| Formula | Space group | Case | Method | Remark | Result | measured |
|---|---|---|---|---|---|---|
| YbAgO2 | R-3m | - | r²SCAN | - | a-axis lattice constant 3.435 angstrom; c lattice constant 18.58 angstrom | a = 3.372, c = 18.214 Å (diffraction) |
| V₂WMoS₈ | P-6m2 | neutral interstitial lithium, supercell of 36 atoms | rVV10 | - | mean density of states in a window of roughly ±0.4 eV centred on EF 0.282 states/eV per atom; spin polarization near the Fermi level -32.38 %; net magnetic moment of the simulation cell (spin only) 4.108 Bohr magnetons; maximum site-projected spin moment 0.704 Bohr magnetons | - |
| Au₈Ag₃Al₂ | Cmmm | (010) surface plane, d_slab = 22.4 Å | r²SCAN+SOC | - | work function 4.33 eV | - |
| MgSnGe2O6 | R3 | - | r²SCAN+SOC | doubtful | directionally averaged hole effective mass (harmonic mean) 0.865 m₀ | - |
| Zr₄TaN₄ | I4/m | - | PBEsol | - | mean density of states in a window of roughly ±0.2 eV centred on EF 0.311 states/eV per atom; Voigt–Reuss–Hill shear modulus 142.9 GPa; VRH Young's modulus 359.4 GPa; elastic constant C11 483.4 GPa; elastic constant C12 178.2 GPa; elastic constant C13 103.8 GPa | - |
| C49-TiSi₂ | - | molybdenum dopant on a titanium site, 10% Mo-doped | rev-vdW-DF2 | - | mean density of states in a window of roughly ±0.4 eV centred on EF 0.350 states/eV per atom | - |
| ZrNbV₄ | F-43m | tantalum dopant on a vanadium site, site fraction 1/16 | PBEsol | - | substitutional energy 0.15 eV | - |
| InGa3Al2Sb6 | P2 | B substituting for Ga (6-fold site), 1 in 12 | PBEsol | - | mean density of states in a window of roughly ±0.4 eV centred on EF 0.400 states/eV per atom | - |